First-principles data

Calculations on NaLiS (No. 62) with derived from G0W0 with the Bethe-Salpeter equation (from r²SCAN) yield a theoretical mismatch between the optical gap and 5.2 eV of 0.02 eV.
With r²SCAN, we obtain for Pt12Si5 (I4/m) a formation energy of -0.58 eV/atom.
Calculations on BiPd2O4 (I41/a) with PBE yield a density of 8.96 g/cm³, an energy above competing phases of -38 meV/atom, a cohesive energy of 3.96 eV/atom and a states at Fermi level of 0.61 per eV per atom.
With HSE06, we obtain for ZnIn2S4 (No. 74) a theoretical band gap of 1.75 eV. Measurements on ZnIn2S4 (phase not stated) find a band gap of 2.59 eV.
Calculations on CaF2-type CoSi2 with the RPA on formation and cohesion (on PBEsol's orbitals) yield a cohesive energy by the RPA of 4.67 eV per atom. When it is measured, the cohesive energy is 4.931 eV per atom (latent heat of sublimation).
With PBEsol+DMFT at 600 K, paramagnetic, we obtain for Fe2OF4·4H2O (No. 12) (double counting: following, kelvin: 600) a paramagnet's gap by DMFT of 4.6 eV, a paramagnet's largest lasting local moment along one axis by DMFT of 4.8 μB and a largest instantaneous local moment along one axis by DMFT of 4.78 μB.
With r²SCAN+rVV10, we obtain for Ra2AuBi (No. 225) a volume of 38.2 Å³/atom.
With r²SCAN, we obtain for KNa2NbO4 (No. 7) a theoretical least direct gap of 4.47 eV.
Calculations on NaCuCl3 (Pnma) (element: Cu) with PBEsol+U+V (U and V by linear response) yield a largest moment of an atom by PBEsol+U+V of 0.55 μB.
Calculations on KCuCoS3 (Cmcm) with PBE yield a formation energy of -0.45 eV/atom.
Calculations on CaBi2XeO4 (No. 123) with r²SCAN+rVV10 yield a shear modulus of 20.7 GPa and a Young's modulus of 51 GPa.
With r²SCAN, we obtain for Na3Cu7S7 (R3m) a volume of 17.2 Å³/atom.
With PBE, we obtain for vacancy-ordered double perovskite Rb2PtBr6 a volume of 34.6 Å³/atom.
Calculations on CuFeS2 (No. 26) with r²SCAN yield a volume of 18.0 Å³/atom. When CuFeS2 (I-42d) is measured, the volume is 18.22 Å³/atom (diffraction).
With r²SCAN+rVV10, we obtain for K2TlBiCl6 (Pc) a density of 3.81 g/cm³ and a cohesive energy of 3.14 eV/atom.
Calculations on Li2Co3F12 (No. 1) with r²SCAN+U yield a formation energy of -2.26 eV/atom.
With r²SCAN, we obtain for LiMnH3 (No. 161) a largest altermagnetic splitting of 0.20 eV, a mean altermagnetic splitting of 0.049 eV and a lead of the best altermagnetic order over the best other of 23.7 meV per magnetic atom.
With r²SCAN+rVV10, we obtain for Li4BN2(N3) (No. 65) a density of 1.48 g/cm³ and a cohesive energy of 4.30 eV/atom.
Calculations on Ca3WO6 (No. 148) with r²SCAN yield a formation energy of -3.07 eV/atom. Measurements on Ca3WO6 (P21/c) find a formation enthalpy of -2930 kJ/mol (298 K, thermochemical tables).
With r²SCAN+U, we obtain for BaFeO2 (P4/mmm) a net magnetic moment of 0.00 μB/atom.
Calculations on Ti2MnCu (No. 225) with r²SCAN yield a density of 6.57 g/cm³, a cohesive energy of 4.19 eV/atom and a states at Fermi level of 0.88 per eV per atom.
Calculations on Tl2Fe2O3(OH)4·H2O (P1) with r²SCAN+U+rVV10 yield a formation energy of -1.11 eV/atom.
Calculations on SrBiO2Cl (C2/m) with r²SCAN+rVV10 yield a net magnetic moment of 0.00 μB/atom.
Calculations on Co2PtO6 (P-31m) with r²SCAN yield a formation energy of -0.85 eV/atom.
Calculations on Sr2BN2(N3) (No. 12) with a fit to the RPA's screening (on r²SCAN's bands) yield an inverse range of the screening of 1.26 Å⁻¹.
Calculations on NaBiTi2O6 (No. 36) with r²SCAN, of the electrons alone, at long wavelengths yield a refractive index of 2.309 and a birefringence of 0.080. Experimentally, Na0.5Bi0.5TiO3 (alloy, R3c) has a refractive index of 2.346 (film, at 2066 nm, ellipsometry).
Calculations on CsCoO2 (No. 43) with HSE06 yield a theoretical least direct gap of 3.22 eV and a density of 5.14 g/cm³.
With r²SCAN+rVV10, we obtain for BaCuScS3 (Cmcm) an energy to give off solid S of 1.73 eV per S atom and a mass that the first step gives off as S of 4.7 %.
Calculations on Ca4SbPO (No. 107) with diffusion Monte Carlo on cohesion (with LDA's fixed nodes, against r²SCAN+rVV10) yield a correction by diffusion Monte Carlo to the cohesive energy of -0.37 eV per atom.
With HSE06, we obtain for K2Mg2BiSb (P4mm) a theoretical least direct gap of 1.48 eV.
Calculations on BeSO4 (No. 220) with r²SCAN yield a volume of 12.2 Å³/atom. In experiments on BeSO4 (I-4), the volume is 11.59 Å³/atom (diffraction).
Calculations on La2HgZrO6 (No. 58) with r²SCAN yield a volume of 16.2 Å³/atom.